First-principles data

In the lab, Co (Fm-3m) shows a volume of 11.13 Å³/atom (291 K, diffraction). At the MS0 level, Co (R-3m) shows a volume per atom of 11.0 Å3/atom.
According to HSE06 hybrid DFT, In3SeS (P2/m) has a volume per atom of 26.2 Å3/atom.
At the SevenNet-0 (machine-learned potential) level, tetragonal ordered MgS0.8Te0.2 (I-4m2) (+1.5% (001) biaxial strain) shows a volume per atom of 25.3 Å3/atom.
At the MACE-MPA-0 (machine-learned potential) level, cubic Ca2CdTeO6 (Fm-3m) shows a volume per atom of 14.0 Å3/atom.
At the revTPSS level, tetragonal CaHfNbIr2 (I-4m2) shows a volume per atom of 20.9 Å3/atom.
According to r2SCAN meta-GGA, tetragonal Mo2Ge (P4/nmm) has a volume per atom of 15.6 Å3/atom.
At the DFT (PBEsol) level, trigonal RbSnAs (P3m1) shows a volume per atom of 33.0 Å3/atom.
According to PET-MAD-S 1.6 (machine-learned potential), rhombohedral Pt5Pd3 (R-3m) has a volume per atom of 15.2 Å3/atom.
At the r2SCAN meta-GGA level, NaS3 (Imm2) shows a volume per atom of 23.3 Å3/atom.
According to SevenNet-l3i5 (machine-learned potential), Nb5Cr (Cmmm) (-1.2% biaxial strain in the (010) plane) has a volume per atom of 17.3 Å3/atom.
According to PET-OMat-S+D3(BJ) (machine-learned potential), monoclinic Sb6S3Se2Te4 (Cm) (P = 4.5 GPa) has a volume per atom of 25.6 Å3/atom.
According to DFT (PBEsol), monoclinic Ga3AlSbP3 (Pm) has a volume per atom of 22.1 Å3/atom.
When VFe2Si (Fm-3m) at ambient pressure is measured, the volume is 11.15 Å³/atom (diffraction). At the r2SCAN+rVV10 level, cubic VFe2Si (Fm-3m) (P = 7.5 GPa) shows a volume per atom of 10.6 Å3/atom.
At the r2SCAN meta-GGA level, orthorhombic Sc2FeRuIn2 (Amm2) (+3.6% axial strain in the [100] direction) shows a volume per atom of 17.9 Å3/atom.
At the r2SCAN+D4 level, Zn3PI3 (Pm) shows a volume per atom of 29.5 Å3/atom.
At the PET-OMat-S (machine-learned potential) level, La3P2Te (Immm) shows a volume per atom of 29.7 Å3/atom.
At the DFT (PBEsol) level, tetragonal CaMnRhP2 (I-4m2) (+1% axial strain in the [100] direction) shows a volume per atom of 15.0 Å3/atom.
At the TM level, trigonal W4Nb2C3Si3 (P3m1) shows a volume per atom of 12.8 Å3/atom.
At the DFT (PBEsol) level, orthorhombic Ni2CoIn3 (Cmmm) shows a volume per atom of 16.7 Å3/atom.
At the SCAN+rVV10 level, rhombohedral SnGeBi2Te5 (R3m) shows a volume per atom of 32.4 Å3/atom.
In the lab, unstrained Li2O (Fm-3m) shows a volume of 8.23 Å³/atom (diffraction). At the PBEsol+D3(BJ) level, tetragonal Li2O (P42/mnm) (+1.5% axial strain in the [100] direction) shows a volume per atom of 8.9 Å3/atom.
At the Stillinger-Weber (force field) level, rhombohedral ordered HgSe0.8Te0.2 (R3m) shows a volume per atom of 29.2 Å3/atom.
According to optPBE-vdW, monoclinic Ga2Al3O8 (C2/m) has a volume per atom of 10.1 Å3/atom.
At the r2SCAN+D3(BJ) level, cubic Ba2MgMoO6 (Fm-3m) shows a volume per atom of 13.1 Å3/atom.
According to r2SCAN+D3(BJ), tetragonal SiCl4 (I-42m) has a volume per atom of 28.3 Å3/atom.
According to r2SCAN meta-GGA, W3B2 (P4/mbm) has a volume per atom of 11.5 Å3/atom.
At the r2SCAN+rVV10 level, ScZn3InO6 (R3m) (at 8 GPa) shows a volume per atom of 11.7 Å3/atom.
When unstrained BaO2 (I4/mmm) is measured, the volume is 16.33 Å³/atom (diffraction). According to SevenNet-l3i5 (machine-learned potential), orthorhombic BaO2 (Cmcm) (-1.2% axial strain in the [010] direction) has a volume per atom of 21.6 Å3/atom.
According to DFT (PBEsol), Co2Sn3Pb (Fmm2) (at 2 GPa) has a volume per atom of 18.0 Å3/atom.
According to OFR2, Ca2Pd3Sn2 (R3m) has a volume per atom of 20.9 Å3/atom.
At the r2SCAN meta-GGA level, Y3Sc2AlN6 (Cmmm) shows a volume per atom of 12.9 Å3/atom.
At the PET-MAD-S 1.6 (machine-learned potential) level, rhombohedral HgGa4P4Se (R3m) (+1.5% (0001) biaxial strain) shows a volume per atom of 22.2 Å3/atom.